Computed values

Experiment gives AgAlO2 (R-3m) an optical gap of 3.6 eV (powder, diffuse reflectance). At the HSE06 level, delafossite AgAlO2 [R-3m] shows a calculated energy band gap of 2.80 eV. When Si2Te3 (hexagonal, P-31c) is measured, the band gap is 1.89 eV. According to HSE06, Si2Te3 [P-31m] has a calculated energy band gap of 0.00 eV. At the HSE06 level, Al2Te4O11 [Pc] shows a calculated energy band gap of 4.08 eV. At the HSE06 level, ordered InSb0.75As0.25 [P-43m] (remark: without spin-orbit coupling) shows a calculated energy band gap of 0.23 eV.